crystal  space group  system  functional  remark  result  experiment
orthorhombic In₅AlP₃Sb₃  No. 38  uniaxial [010] strain of +2.4%, laterally clamped  HSE06  -  near-Fermi-level density of states (DOS, window half-width ≈ 0.4 eV) 0.303 states/eV per atom; total energy per atom referenced to zero strain 5.259 meV per atom; axial stress under uniaxial loading (tensile positive) 2.842 GPa  -
orthorhombic MgHF  No. 31  -  evGW0@PBEsol  -  strong-absorption edge at α = 10 × 10⁴ cm⁻¹ 8.843 eV; R at 589 nm 3.707 %; refractive index n (λ = 589 nm) 1.477; extinction coefficient κ (λ = 589 nm) 0.000; refractive index n (λ = 193 nm) 1.614; extinction coefficient κ (λ = 193 nm) 0.000  -
monoclinic HfS₃  No. 11  -3% [100] uniaxial strain  HSE06+D3  -  cell volume per atom 20 A^3/atom  -
tetragonal CO₂  No. 136  under 4 GPa pressure  r²SCAN+D3(BJ)  -  calculated bandgap energy 7.4 eV  -
tetragonal IrAlO₄  No. 109  under 10 GPa pressure  r²SCAN  -  calculated bandgap energy 0.0 eV  -
monoclinic SrGe₅Te₆  No. 12  -  r²SCAN  -  calculated bandgap energy 0.9 eV  -
AuBSe2  I-42d  -  SevenNet-l3i5 (machine-learned potential)  -  ΔH_f 0.1 eV atom⁻¹  -
trigonal Ta₂TiGe₃C₆  No. 156  lattice fixed to that of Ta₂TiSi₃C₆  PBEsol  -  near-Fermi-level density of states (DOS, window half-width ≈ 0.4 eV) 0.299 states/eV per atom  -
Co2VSi2  I4/mmm  -  HSE06  doubtful: a missing or small moment may come from starting with too little spin, or none  elastic stiffness constant C33 405.4 GPa; elastic stiffness constant C44 64.04 GPa  -
tetragonal InAlPSb  No. 115  -  PBEsol  -  ΔH_f -0.2 eV atom⁻¹  -
hexagonal Ti₂Sn  No. 194  ε_biax = -2.4% in the (101̄0) plane  PBEsol  -  near-Fermi-level density of states (DOS, window half-width ≈ 0.2 eV) 0.596 states/eV per atom; total energy per atom referenced to zero strain 16.25 meV per atom; avg. in-plane stress (+ = tension) -6.314 GPa  -
Au2Cu3  Fdd2  -  PET-OMAD-S (machine-learned potential)  -  G_VRH 27.81 GPa; modulus of elasticity (Hill average) 78.70 GPa; relative energy vs. the R3̄m polymorph -46.35 meV per atom; ν (Hill average) 0.415; polycrystalline longitudinal sound velocity 3.685 km s⁻¹; isotropic aggregate V_S 1.403 km s⁻¹  -
Hf7W6O30  P3  -  PBEsol  -  B_0 109 GPa  -
AuAg2In4  C2/m  -  r²SCAN  without LO-TO splitting  highest phonon wavenumber at q = 0 (without LO–TO splitting) 159 cm^-1  -
D019 V₃Sn  -  ε_biax = -0.5% in the (0001) plane  r²SCAN  -  cell volume per atom 15 A^3/atom  unstrained V3Sn (P63/mmc): volume = 15.99 Å³/atom (diffraction)
monoclinic C₈H₁₈N₂O₄  No. 12  under 4 GPa pressure  PET-OMat-S+D3(BJ) (machine-learned potential)  without LO-TO splitting  highest phonon wavenumber at q = 0 (without LO–TO splitting) 3107 cm^-1  -
monoclinic WTa₂Al₈  No. 12  -  optB88-vdW  -  near-Fermi-level density of states (DOS, window half-width ≈ 0.4 eV) 0.400 states/eV per atom  -
monoclinic Cs₂KRbSe₆  No. 8  -  PBEsol  doubtful  average ε_∞ 6.542; polarization-averaged long-wavelength refractive index 2.558  -
tetragonal RbNa₂ReO₄  No. 82  -  DD-r²SCANH  -  calculated bandgap energy 4.6 eV  -
triclinic Ag₂Zn₂AlGaS₆  No. 1  -  r²SCAN  -  cell volume per atom 21 A^3/atom  -
monoclinic C₄H₁₀  No. 14  under 3 GPa pressure  HISS  -  calculated smallest direct gap 9.801 eV  -
cubic PbSrBiSbO₆  No. 216  -  LDA  -  calculated bandgap energy 1.4 eV  -
triclinic KGaBr₆  No. 1  lattice fixed to that of RbGaBr₆  r²SCAN  doubtful  m_h* (harmonic average over directions) 3.408 m_0  -
trigonal Pt₃ZrTeSe₇  No. 156  under 0.5 GPa pressure  rev-vdW-DF2  -  cell volume per atom 22 A^3/atom  -
orthorhombic Sr₂Y₂CuAgO₈  No. 38  -  PBEsol  -  near-Fermi-level density of states (DOS, window half-width ≈ 0.4 eV) 0.230 states/eV per atom  -
monoclinic Ca₅Pt₄  No. 12  -  r²SCAN  -  ΔH_f -0.9 eV atom⁻¹  -
rhombohedral Y₃Sc₃Al₂N₈  No. 160  -0.75% [11̄00] uniaxial strain  PBEsol  -  total energy per atom referenced to zero strain 0.600 meV per atom; axial stress under uniaxial loading (tensile positive) -2.229 GPa  -
hexagonal CS₂  No. 194  under 1.5 GPa pressure  rVV10  -  cell volume per atom 14 A^3/atom  -
triclinic Li₂SnI₄  No. 1  P1 ordered phase, 62% dissimilar pairs  PET-OMAD-S+D3(BJ) (machine-learned potential)  -  cell volume per atom 30 A^3/atom  -
CoPtCu2Al4  P4mm  -  PBEsol  -  net magnetization 0.1 μB per atom  -
C10F22  P-1  -  HSE06+D3(BJ)  -  calculated bandgap energy 7.7 eV  -
monoclinic IrPd₃Ni  No. 8  -  mBEEF  -  net magnetization 0.4 μB per atom  -